Computed values

ordered CGe₂.₅Si₂.₅ in P3m1, No. 156 / DFT-LDA / theoretical energy gap 0.0 eV
Cd₂CoMgO₄ in Cm, No. 8, -4.5% uniaxial strain along [001] / DFT (PBEsol) / theoretical energy gap 0.0 eV
ordered Hf₀.₂₅Zr₀.₇₅O₂ in C222, No. 21, +2.25% biaxial strain in the (001) plane / HSE06 hybrid DFT / theoretical energy gap 5.6 eV
BaLiO₆ScTe in F4̄3m, No. 216 / HSE03 / theoretical energy gap 2.6 eV
ordered CaTe₀.₇₅Se₀.₂₅ in Pm3̄m, No. 221 / HSE06 hybrid DFT / theoretical energy gap 2.5 eV
In3Ga2P3As2 in R3m, at 2 GPa / B3LYP / theoretical energy gap 1.2 eV
GeMnN₂ in P3m1, No. 156, -1% biaxial strain in the (0001) plane / DFT (PBE) (remark: not the ground state) / theoretical energy gap 0.0 eV; vs experiment: unstrained GeMnN2 (Pna21): band gap = 2.5 eV (powder, diffuse reflectance)
ordered Sr₀.₇₅Ca₀.₂₅Se in Cmmm, No. 65, -2.4% biaxial strain in the (001) plane, other dimensions held / r²SCANh / theoretical energy gap 3.0 eV